1. trigonal Ba3Po2Se (space group P-3m1): HSE calculated band gap 2.06 eV
2. Ag2Cr3TaS8 (space group P2221): r²SCAN log moment slope with log volume 0.44, hydrostatic bulk modulus 82.2 GPa
3. hexagonal Zr3Co2IrGa3 (space group P-62m): r²SCAN magnetic moment 0.00 μB per atom
4. triclinic TlAc2OsO8 (space group P-1): r2SCAN shifted to the HSE06 gap refractive index at long wavelengths 2.47, electronic permittivity 6.09, refractive index at 589 nm 2.54, birefringence at long wavelengths 0.375, birefringence at 589 nm 0.733, onset of direct absorption at 1 per μm 1.53 eV
5. monoclinic Y4Bi2AsS (space group P2/m): r2SCAN+rVV10 interband ε2 (3 eV) 12, interband ε2 (5 eV) 9.0
6. orthorhombic Ba3CrN4 (space group Pnma): r²SCAN bulk over shear modulus 2.69, longitudinal sound speed 4.41 km/s, transverse sound speed 2.20 km/s, mean sound speed 2.47 km/s, Debye temperature 279 K, minimum lattice thermal conductivity 0.71 W/(m K)
7. trigonal Y3SnCN (space group P-3m1): r²SCAN sizes of spin moments (with spin-orbit coupling, C) 0.17 μB, net spin moment (with spin-orbit coupling) 0.22 μB per formula unit
8. tetragonal LaRu4Ge6 (space group I-42m): r²SCAN resistivity times mean free path along worst axis 32.8 ×10⁻¹⁶ Ω m²
9. tetragonal Mn3Co4Ga (space group I4/mmm): r²SCAN bulk modulus 198 GPa
10. BaSr3Al8 (space group P3m1): r²SCAN width of hyperbolic range 0.00 eV, mean interband ε2 from 800 to 2500 nm 42
11. tetragonal CaPt2Zn9 (space group I41/amd): r²SCAN mean Bader charge (Ca) 1.43 e, mean Bader charge (Pt) -1.25 e, mean Bader charge (Zn) 0.12 e
12. V5WAl2 (space group P-4m2): r²SCAN largest spin moment within a sphere 0.71 μB
13. orthorhombic RbV2SbO8 (space group Pnma): HSE calculated band gap 4.57 eV
14. rhombohedral Zr (zirconium) (space group R-3m): r²SCAN volume 23.6 Å³ per atom; vs measured: Zr (Im-3m): volume 23.72 Å³/atom (diffraction)
15. Th2(CN2)N2 (space group I4/mmm): r²SCAN electron effective mass 0.66 electron masses
16. hexagonal LaPd3PtB (space group P6/mmm): r²SCAN interband ε2 (0.5 eV) 46, interband ε2 (0.75 eV) 30, interband ε2 (1 eV) 29, interband ε2 (1.25 eV) 34, interband ε2 (1.5 eV) 28, interband ε2 (2 eV) 22